Computed values

Formula  Symmetry  Case  Method  Remark  Result  observed
ordered InAs0.25Sb0.75  Pmm2  biaxial ε∥ = +2%, (001) plane  DFT-PBEsol  -  atomic volume 33.5 A^3/atom  -
H6NaOsY  F-43m  under an applied pressure of 8 GPa  DFT (r2SCAN)  -  atomic volume 8.8 A^3/atom  -
I4InK2Tl  P2/m  -  DFT-PBEsol  -  effective mass of electrons 0.39 m_e  -
CuMg4Pd  I422  -  DFT (r2SCAN)  doubtful  density of states within about 0.2 eV of the Fermi energy 0.428 states/eV per atom  -
Co2Ga3HgNi2  Fmmm  -  DFT-PBEsol  -  magnetization M 0.18 Bohr magnetons per atom  -
CoSi  Immm  -  DFT (r2SCAN)  -  density of states within about 0.2 eV of the Fermi energy 0.513 states/eV per atom; avg. Fermi velocity vF 3.120 10⁵ m/s  -
YSc2In3Se6  C2/m  -  DFT (r2SCAN)  doubtful  effective mass of electrons 0.78 m_e  -
GeNi  P6/mmm  -  optPBE-vdW  -  atomic volume 14.6 A^3/atom  GeNi (Pnma): volume 13.40 Å³/atom (diffraction)
AsIn2N  P3m1  biaxial ε∥ = +3%, (10-10) plane  DFT (r2SCAN)  -  density of states within about 0.2 eV of the Fermi energy 0.178 states/eV per atom; direction-averaged ωp 2.122 eV; orientation-averaged ρλ product 52.59 10⁻¹⁶ Ω m²; elastic strain energy 16.13 meV/atom; average in-plane stress (tensile positive) 3.848 GPa  -
ClCoCs2F5  I4mm  -  hybrid DFT (HSE06)  -  magnetization M 0.11 Bohr magnetons per atom  -
Nb2Ni3Ti  P4/mmm  -  DFT-PBEsol  -  atomic volume 13.5 A^3/atom  -
Ti3MoIr2  Cmmm  -1% biaxial strain in the (001) plane  DFT-PBEsol  -  atomic volume 14.6 A^3/atom  -
CoIrNi2Si2  P4mm  -  DFT (LDA)  -  magnetization M 0.07 Bohr magnetons per atom  -
Mg2Pb2Se3Te  Cm  -  PET-OMAD-S (machine-learned potential)  -  atomic volume 25.6 A^3/atom  -
Ge3Si  P3m1  +2% biaxial strain in the (0001) plane, other dimensions held  hybrid DFT (HSE06)  -  computed bandgap 0.29 eV  -
MnP-type PdSi  -  -  hybrid DFT (HSE06)  -  density of states within about 0.2 eV of the Fermi energy 0.202 states/eV per atom  -